| crystal | space group | system | method | remark | result | experiment |
|---|---|---|---|---|---|---|
| ZrTiGe2Si2 | P2 | Hf substituting for Ti (10-fold site), 16.7% Hf | r2SCAN | - | electronic DOS in a window of about ±0.4 eV centered on the Fermi energy 0.335 states/eV per atom | - |
| Ta3Ti2C5 | C2/m | - | LAK | - | electronic DOS in a window of about ±0.4 eV centered on the Fermi energy 0.272 states/eV per atom | - |
| Si3C2 | R3m | B substituting for C (site 4 of 4), 25% B | GFN1-xTB (tight binding) | - | electronic DOS in a window of about ±0.4 eV centered on the Fermi energy 0.175 states/eV per atom | - |
| W2MoSi6 | Immm | Ge substituting for Si (next to 2 Mo, 5 Si and 3 W), 8.33% Ge | LAK | - | electronic DOS in a window of about ±0.4 eV centered on the Fermi energy 0.095 states/eV per atom | - |
| NbW3Se8 | Pmm2 | - | r2SCAN+rVV10 | - | electronic DOS in a window of about ±0.4 eV centered on the Fermi energy 0.261 states/eV per atom | - |
| Sn2S2SeTe | P3m1 | As substituting for S (site 1 of 2), 12.5% As | PBE+D3(BJ) | - | electronic DOS in a window of about ±0.4 eV centered on the Fermi energy 0.335 states/eV per atom | - |
| Ti2CN | R-3m | neutral C-on-N antisite, 28-atom cell | LDA | - | electronic DOS in a window of about ±0.4 eV centered on the Fermi energy 0.288 states/eV per atom | - |
| NbSnS4 | P-3m1 | - | LDA | - | electronic DOS in a window of about ±0.4 eV centered on the Fermi energy 0.302 states/eV per atom | - |
| ScRu3C | Pm-3m | - | r2SCAN | doubtful | electronic DOS in a window of about ±0.4 eV centered on the Fermi energy 0.604 states/eV per atom | - |
| AlGaNAs | P3m1 | germanium-for-aluminum substitution (Ge_Al) (4-fold site), with 25% germanium | r2SCAN | - | electronic DOS in a window of about ±0.4 eV centered on the Fermi energy 0.186 states/eV per atom | - |
| FeCoB2 | I-4m2 | copper-for-cobalt substitution (Cu_Co), with 25% copper | PW91 | - | electronic DOS in a window of about ±0.4 eV centered on the Fermi energy 0.552 states/eV per atom; spin polarization near the Fermi level -36.07 %; net spin magnetisation per cell 4.334 μ_B; maximum spin magnetic moment on a single atom 1.148 μ_B | - |
| TaMoS3Se | P3m1 | Sb substituting for S (site 1 of 3), 1 in 12 | rev-vdW-DF2 | - | electronic DOS in a window of about ±0.4 eV centered on the Fermi energy 0.344 states/eV per atom | - |
| Ti8Si7Ge | C2/m | gallium-for-silicon substitution (Ga_Si) (site 2 of 5), 1-in-14 replacement | PBEsol | - | electronic DOS in a window of about ±0.4 eV centered on the Fermi energy 0.601 states/eV per atom | - |
| Li3TlTe2Se | P4/mmm | - | r2SCAN | - | electronic DOS in a window of about ±0.4 eV centered on the Fermi energy 0.305 states/eV per atom | - |
| FeCo2NiB4 | Amm2 | neutral boron vacancy (V_B) (next to 2 B, 4 Co and 3 Ni), calculated in a cell of 24 atoms | PBEsol | - | electronic DOS in a window of about ±0.4 eV centered on the Fermi energy 0.666 states/eV per atom; spin polarization near the Fermi level -8.32 %; net spin magnetisation per cell 1.396 μ_B; maximum spin magnetic moment on a single atom 0.584 μ_B | - |
| Ba2NbTiO6 | P4/mmm | neutral Ba vacancy, 30-atom cell | PBEsol | - | electronic DOS in a window of about ±0.4 eV centered on the Fermi energy 0.116 states/eV per atom | - |
| half-Heusler AuMnSn | - | - | rev-vdW-DF2 | - | electronic DOS in a window of about ±0.4 eV centered on the Fermi energy 0.310 states/eV per atom; spin polarization near the Fermi level 31.04 %; maximum spin magnetic moment on a single atom 3.916 μ_B | ordered moment = 3.8 μB (for Mn) |
| HfNbC2 | Pmmm | under +0.8% of biaxial strain in the (100) plane ({110} on the underlying cubic axes) | r2SCAN | - | electronic DOS in a window of about ±0.4 eV centered on the Fermi energy 0.263 states/eV per atom | - |
| Ti2AlN | P63/mmc | sulfur-for-nitrogen substitution (S_N), 1-in-8 replacement | PBEsol | - | electronic DOS in a window of about ±0.4 eV centered on the Fermi energy 0.453 states/eV per atom | - |
| Ga2AsSb | P3m1 | - | r2SCAN | - | electronic DOS in a window of about ±0.4 eV centered on the Fermi energy 0.035 states/eV per atom | - |
| Pt3TeSe5 | P3m1 | - | r2SCAN+rVV10 | doubtful: it relaxed to a cell whose proportions differ from the given one's by over 8% | electronic DOS in a window of about ±0.4 eV centered on the Fermi energy 0.221 states/eV per atom | - |
| Pt3S2Se4 | P-3m1 | aluminum-for-platinum substitution (Al_Pt) (next to 6 Se), 1-in-12 replacement | GFN1-xTB (tight binding) | - | electronic DOS in a window of about ±0.4 eV centered on the Fermi energy 0.305 states/eV per atom | - |
| Ti2Ni2GeSi | Pmn21 | - | PBE | - | electronic DOS in a window of about ±0.4 eV centered on the Fermi energy 0.571 states/eV per atom | - |
| Pt4Ni4Ge3Si5 | Pm | gallium-for-platinum substitution (Ga_Pt) (site 2 of 4), with 25% gallium | PBEsol | - | electronic DOS in a window of about ±0.4 eV centered on the Fermi energy 0.343 states/eV per atom | - |
| Heusler Co2FeSi | - | manganese-for-iron substitution (Mn_Fe), 1-in-8 replacement | r2SCAN+rVV10 | doubtful | electronic DOS in a window of about ±0.4 eV centered on the Fermi energy 0.237 states/eV per atom; spin polarization near the Fermi level 25.09 % | - |
| KHgSb | P-6m2 | silver-for-mercury substitution (Ag_Hg), 1-in-8 replacement | PBE | doubtful | electronic DOS in a window of about ±0.4 eV centered on the Fermi energy 0.194 states/eV per atom | - |
| α-Ti | P63/mmc | - | PBE | - | electronic DOS in a window of about ±0.4 eV centered on the Fermi energy 1.256 states/eV per atom | - |
| TaNbC | P3m1 | neutral oxygen interstitial defect (O_i), calculated in a cell of 27 atoms | PBEsol | - | electronic DOS in a window of about ±0.4 eV centered on the Fermi energy 0.406 states/eV per atom | - |
| NbRuB | P-62m | sulfur-for-boron substitution (S_B) (9-fold site), with 16.7% sulfur | LDA | - | electronic DOS in a window of about ±0.4 eV centered on the Fermi energy 0.569 states/eV per atom | - |
| W4MoN5 | P-6m2 | - | optB88-vdW | - | electronic DOS in a window of about ±0.4 eV centered on the Fermi energy 0.551 states/eV per atom | - |
| rock-salt VC | Fm-3m | Mo substituting for V, 1 in 16 | r2SCAN | - | electronic DOS in a window of about ±0.4 eV centered on the Fermi energy 0.539 states/eV per atom | - |
| HfNbAl6 | C2/m | germanium-for-aluminum substitution (Ge_Al) (next to 8 Al, 3 Hf and 1 Nb), 1-in-18 replacement | r2SCAN | - | electronic DOS in a window of about ±0.4 eV centered on the Fermi energy 0.217 states/eV per atom | - |